| Compound | Space group | System | Method | Volume per atom [Å3/atom] | experiment |
|---|---|---|---|---|---|
| orthorhombic Fe2Se3 | Pmmn | - | r2SCAN+rVV10 | 23.7 | - |
| Cu3Au-type MnNi3 | - | - | r2SCAN meta-GGA | 11.2 | volume = 11.60 Å³/atom (diffraction) |
| Ca2OSe | C2/m | - | r2SCAN meta-GGA | 20.4 | - |
| Gd2NiMnO6 double perovskite | - | - | r2SCAN+U | 11.1 | - |
| tetragonal GaRuO4 | P-421m | - | SCAN | 10.3 | - |
| orthorhombic CoSnO4 | Cmcm | - | r2SCAN+U+rVV10 | 12.7 | - |
| rhombohedral Sr3PtTe4 | R-3m | - | r2SCAN meta-GGA | 32.9 | - |
| Cu2P2O7 | P21/m | - | r2SCAN+rVV10 | 11.3 | Cu2P2O7 (C2/m): volume = 10.91 Å³/atom (diffraction) |
| tetragonal Ta2MoC2 | P4/mmm | - | r2SCAN meta-GGA | 12.1 | - |
| orthorhombic YScTe3 | Cmcm | - | r2SCAN+rVV10 | 29.3 | - |
| orthorhombic BaHf5Sn3 | Pmmm | - | r2SCAN meta-GGA | 25.2 | - |
| orthorhombic ZrMnNi | Amm2 | - | r2SCAN meta-GGA | 15.2 | - |
| monoclinic BaLaO2 | P2/m | - | r2SCAN meta-GGA | 22.0 | - |
| monoclinic Lu2SnO4 | C2/c | - | r2SCAN+rVV10 | 15.2 | - |
| triclinic BAsO3 | P-1 | - | r2SCAN+rVV10 | 13.0 | - |
| monoclinic ordered Mg0.6Cd0.4O | P21/m | nonmagnetic calculation | r2SCAN meta-GGA | 11.0 | - |
| AgRuO(PO4) | Pnma | - | r2SCAN+rVV10 | 11.9 | - |
| delafossite CuCoO2 | R-3m | - | HSE06 hybrid DFT | 9.8 | volume = 10.05 Å³/atom (diffraction) |
| defect chalcopyrite CdGa2Se4 | I-4 | - | r2SCAN+rVV10 | 25.5 | volume = 25.28 Å³/atom (diffraction) |
| monoclinic Cu3ScO6 | C2/c | - | r2SCAN meta-GGA | 10.4 | - |
| GaVO3 | R3c | - | r2SCAN+U | 10.0 | - |
| monoclinic AgCu2PO4 | P2/c | - | r2SCAN+rVV10 | 12.7 | - |
| rhombohedral Nb8V3N12 | R-3m | - | r2SCAN meta-GGA | 10.4 | - |
| monoclinic PdP2S4 | P21/c | nonmagnetic calculation | r2SCAN+rVV10 | 21.7 | - |